compound, symmetry, system, method, remark, calculated band-gap energy [eV], observed
RuNiSi2(110) surface, P4/mmm, 8.2 Å film, r²SCAN, -, 0.00, -
HfSSe, P3m1, "2D sheet, 1 layer", LDA, -, 0.66, -
ordered TiSe0.5S0.5, Imm2, -, rev-vdW-DF2, -, 0.00, -
Si2CGe, Pmn21, -, rSCAN, -, 0.00, -
hexagonal germania(0001) surface, -, 9.6 Å film, HSE06@PBE, -, 5.30, "bulk GeO2 (hexagonal, quartz type, P3121): band gap 6.6 eV"
thallium(I) iodide (TlI), -, "(110) slab, about 15 Å thick, with Rb for the outermost Tl", LDA, -, 1.76, -
BaTe2O6, Cmcm, -, HSE06, -, 3.21, -
Zn3Ge(100) surface, I4/mmm, 8.1 Å film, PBEsol, -, 0.00, -
NbWMo2S8, Pmm2, -, PBE+D3(BJ), -, 0.00, -
Hf3S3Te2Se, P31m, "2D sheet, 1 layer", PBE, -, 0.16, -
ordered Na0.5Li0.5S(010) surface, C2/m, 9.2 Å film, PBE, -, 1.36, -
BiSbTe3, R3m, "2D sheet, 1 layer", PBEsol+D3(BJ), -, 0.84, -
ordered Hf0.2Ti0.8N(001) surface, Immm, 15.1 Å film, r2SCAN+rVV10, -, 0.00, -
ordered AlP0.5Sb0.5(11-20) surface, R3m, 8.3 Å film, PBE0@PBE, -, 2.16, -
yttrium diboride (YB2), -, "(11-20) slab, about 12 Å thick", PBE+rVV10L, -, 0.00, -
HfSiC2, R3m, -, PBE, -, 1.25, -
ordered In0.5Al0.5As, P3m1, -, HSEsol, -, 1.26, -
CoPdGe2(001) surface, P21, 9.7 Å film, PBEsol, -, 0.00, -
K2HCl, R-3m, -, vdW-DF2, -, 3.78, -
Cu, Fm-3m, "(111) surface, 4.1 Å film", LDA (VWN), -, 0.00, "bulk Cu (Fm-3m): band gap 0 eV (a metal, no gap)"
In3PAsSb(100) surface, Imm2, 6.5 Å film, LAK, -, 0.50, -
InBiPCl, R3m, "sheet, 1 layer", PBE+D3(BJ), -, 0.00, -
CaIrO3, Cmcm, -, LDA (VWN), -, 0.00, "band gap 0.34 eV (post-perovskite, resistivity)"
Al2NP(11-20) surface, P3m1, 8.7 Å film, LAK, -, 1.78, -
L21 LaCu2In(110) surface, -, 9.6 Å film, r²SCAN, -, 0.00, -
SrCdSbF, P4/nmm, "(100) surface, 8.9 Å film", PBEsol, -, 0.54, -
LaScTaNbO8, I-4, -, r²SCAN, doubtful, 3.95, -
In2Al3P5, Imm2, "(100) surface, 8.0 Å film", PBE, -, 1.43, -
YVAl6, I4mm, -, PBEsol, -, 0.00, -
B3NP2(100) surface, Imm2, 6.0 Å film, PBEsol, -, 0.84, -
WC-type NbN, P-6m2, "(11-20) surface, 7.3 Å film", r2SCAN+SOC, -, 0.00, "bulk NbN (Fm-3m): band gap 0 eV (a metal, no gap)"
epsilon-dititanium nitride(001) surface, -, 7.6 Å film, r²SCAN, -, 0.00, -